{"formula": "RbAuSe", "sg": "Cmcm, orthorhombic", "xc": "HSEsol", "enthalpy of formation [eV atom⁻¹]": -0.8}
{"formula": "KFe2InO5", "sg": "C2/c, monoclinic", "xc": "r²SCAN+U", "calculated E_gap [eV]": 2.8}
{"formula": "NaEuMo2O8", "sg": "I-4", "xc": "r2SCAN", "calculated E_gap [eV]": 0.6}
{"formula": "Rb2MgSiS4", "sg": "Fddd, orthorhombic", "xc": "r²SCAN+rVV10", "ρ_calc [g/cc]": 2.61, "energy relative to competing phases [meV/atom]": 12, "cohesive energy E_c [eV atom⁻¹]": 3.98}
{"formula": "monoclinic germanium phosphide", "sg": "C2/m, monoclinic", "lab value": "volume = 20.75 Å³/atom (90 K, diffraction)", "xc": "r²SCAN+D4", "average volume per atom [Å³/atom]": 22}
{"formula": "Ni2RhAl3", "sg": "P4/mmm", "xc": "r2SCAN", "magnetic moment [μ_B/atom]": 0.0}
{"formula": "C1b MgAgAs", "xc": "HSE06", "calculated E_gap [eV]": 0.1}
{"formula": "aluminum oxyfluoride", "sg": "Pmn2_1, orthorhombic", "xc": "PBE", "magnetic moment [μ_B/atom]": 0.0}
{"formula": "titanium nitride bromide", "sg": "Pca2_1, orthorhombic", "xc": "r²SCAN+rVV10", "magnetic moment [μ_B/atom]": 0.0}
{"formula": "Ce2CdN2Te2", "sg": "P4_2/nmc, tetragonal", "xc": "HSE06", "calculated E_g (direct) [eV]": 1.36}
{"formula": "Li5O(BO3)", "sg": "P1, triclinic", "xc": "r2SCAN", "average volume per atom [Å³/atom]": 9}
{"formula": "VAsO4", "sg": "I4_1md, tetragonal", "xc": "r²SCAN+rVV10", "largest local moment [μB]": 1.39, "net magnetization [T]": 0.00, "modulus of the electron spin polarization P(E_F) [%]": 0.0, "lowest energy among non-FM spin configurations, referenced to FM [meV per magnetic atom]": -9}